Computed values

| compound | symmetry | system | measured | functional | remark | result |
|---|---|---|---|---|---|---|
| LiGaO2 | Pna21 | - | - | r2SCAN+rVV10 | - | net spin moment 0.0 μ_B/atom |
| Mg₂SbN | #194 | - | - | r2SCAN | - | formation energy per atom -0.7 eV atom⁻¹ |
| tristrontium aluminate | #14 | - | Sr3Al2O6 (Pa-3): formation enthalpy -3.3398 eV/atom (298 K) | r2SCAN+rVV10 | - | formation energy per atom -3.2 eV atom⁻¹ |
| HfTaN | P-3m1 | - | - | r2SCAN | - | bulk modulus B0 241 GPa |
| 15R-zinc sulphide | #160 | lithium incorporated on the zinc sublattice (Li_Zn) | - | r2SCAN, against HSE06's band edges | with a trapped carrier that spread in a larger cell | trap depth of the deepest defect level, relative to the nearest band edge 0.44 eV; acceptor level above the VBM 0.44 eV |
| MgHgSi₂As₄ | #82 | - | - | r2SCAN+rVV10 | - | net spin moment 0.0 μ_B/atom |
| Ti-Al compound Ti₄Al₃ | #191 | - | - | r2SCAN | - | modulus of rigidity (G) 102 GPa; modulus of elasticity 241 GPa |
| Mo-Ga compound Mo₈Ga₄₁ | #148 | - | - | r2SCAN | - | bulk modulus B0 102 GPa |
| BaSn₃S₄ (barium tin sulfide) | #11 | - | - | HSE06+D3 | - | net spin moment 0.0 μ_B/atom |
| EuGe2-type calcium disilicide | - | - | CaSi2 (6-layer polytype, R-3m): band gap 0 eV (metallic, no gap) | r2SCAN | - | theoretical VBM–CBM gap 0.0 eV |
| Sr2AlNbO6 | Fm-3m | - | - | r2SCAN | - | net spin moment 0.0 μ_B/atom |
| Ag2Zn(CO3)2 | R-3 | B on C's site | - | the study of a defect (r2SCAN, against HSE06's band edges) | - | ΔHf of the defect at EF = E_VBM + Eg/2 in its most favorable growth limit 0.78 eV |